First-principles data

At the rev-vdW-DF2 level, Nb2Si6C5Ge3 (space group P3m1) shows a formation energy of 0.11 eV per atom. At the DFT-PBE level, Ni16V6Ge7 (space group Fm-3m, no. 225) shows a formation energy of -0.24 eV per atom. At the PET-OMat-S (machine-learned potential) level, PbSi5C2Ge4 (space group Cm, no. 8) shows a formation energy of 0.32 eV per atom. According to PET-MAD-S 1.6 (machine-learned potential), PbCsBr2I (space group Amm2, no. 38) has a formation energy of -1.50 eV per atom. According to PW91, Rh4FeCrGe2 (space group R-3m, no. 166) (remark: doubtful: it includes the strain energy of another functional's geometry) has a formation energy of -0.24 eV per atom. According to DFT (LDA), CZTSe (space group P4mm, no. 99) (remark: doubtful: it includes the strain energy of another functional's geometry) has a formation energy of 0.01 eV per atom. When Cu2ZnSnSe4 (I-4) is measured, the formation enthalpy is -392 kJ/mol, or -0.5079 eV/atom (calorimetry of direct synthesis from the elements). According to DFT-r2SCAN, CuTa (space group P63/mmc, no. 194) (remark: doubtful: it includes the strain energy of another functional's geometry) has a formation energy of 0.60 eV per atom. According to DFT-PBEsol, TlYBr4 (space group Cmmm, no. 65) has a formation energy of -1.63 eV per atom. According to r²SCAN+D3(BJ), TaPI (space group P-6m2, no. 187) has a formation energy of -0.30 eV per atom. According to DFT (LDA), PtHfS4 (space group P2/m, no. 10) (remark: doubtful: it includes the strain energy of another functional's geometry) has a formation energy of -1.08 eV per atom. According to DFT (LDA), MgPbSe2 (space group R-3m, no. 166) has a formation energy of -0.83 eV per atom. At the PBE+D3(BJ) level, ordered InSe0.5S0.5 (space group P3m1, no. 156) shows a formation energy of -0.53 eV per atom. At the DFT-r2SCAN level, ZnPbO2 (space group P4mm, no. 99) (remark: doubtful: it includes the strain energy of another functional's geometry) shows a formation energy of -1.25 eV per atom. At the rVV10 level, ThCo2Sn2 (space group P4/nmm) (spins ferromagnetic) (remark: doubtful: it includes the strain energy of another functional's geometry) shows a formation energy of -0.26 eV per atom. At the DFT-PBEsol level, Pb4GeSeTe4 (space group R3m, no. 160) shows a formation energy of -0.33 eV per atom. According to DFT-PBEsol, Al2GaN3 (space group Cm, no. 8) (ordering with Cm symmetry, 44% of pairs unlike) has a formation energy of -1.22 eV per atom. At the DFT-PBEsol level, strontium monosilicide (space group Cmcm, no. 63) shows a formation energy of -0.51 eV per atom. In experiments on SrSi (Cmcm), the formation enthalpy is -103.4 kJ/mol (powder, 298 K, Knudsen effusion mass spectrometry and weight loss). At the optB88-vdW level, MoWS2Se2 (space group P3m1, no. 156) shows a formation energy of -0.84 eV per atom. According to PET-MAD-S 1.6 (machine-learned potential), LaMg4Ba (space group F-43m, no. 216) has a formation energy of -0.11 eV per atom. At the revPBE level, Fe2Y (space group P63/mmc, no. 194) (remark: doubtful: it includes the strain energy of another functional's geometry) shows a formation energy of 0.00 eV per atom. At the DFT-PBE level, Pd4Ir2Ge2Si (space group Pm, no. 6) shows a formation energy of -0.42 eV per atom. According to revPBE, VSc2 (space group P-6m2, no. 187) (remark: doubtful: it includes the strain energy of another functional's geometry) has a formation energy of 0.26 eV per atom. According to MACE-MPA-0 (machine-learned potential), In4PbTe7 (space group P-3m1, no. 164) (remark: doubtful: it includes the strain energy of another functional's geometry) has a formation energy of -0.28 eV per atom. According to DFT-r2SCAN, ZrSi3C4 (space group P3m1) (remark: doubtful: it includes the strain energy of another functional's geometry) has a formation energy of -0.18 eV per atom. At the PET-MAD-S 1.6 (machine-learned potential) level, Cd4SSe2Te (space group Pm, no. 6) shows a formation energy of -0.71 eV per atom. At the MACE-MPA-0 (machine-learned potential) level, CrNbN2 (space group R-3m) shows a formation energy of -0.67 eV per atom. At the MACE-MPA-0 (machine-learned potential) level, Ca4PdO6 (space group R-3c) shows a formation energy of -2.44 eV per atom. According to DFT-PBEsol, Na3InS2 (space group Pmmm, no. 47) has a formation energy of -0.61 eV per atom. At the PBE+D3 level, Ca3NAs (space group Pnma) (remark: doubtful: it includes the strain energy of another functional's geometry) shows a formation energy of -1.19 eV per atom. At the MACE-MPA-0 (machine-learned potential) level, CuPt4Ta2Ti3 (space group P4mm, no. 99) shows a formation energy of -0.63 eV per atom. At the PET-OMAD-S (machine-learned potential) level, PbAg2PAs (space group P4mm, no. 99) shows a formation energy of 0.24 eV per atom. At the LAK level, Hf2TiNiSi4 (space group Pm) (remark: doubtful: it includes the strain energy of another functional's geometry) shows a formation energy of -0.43 eV per atom.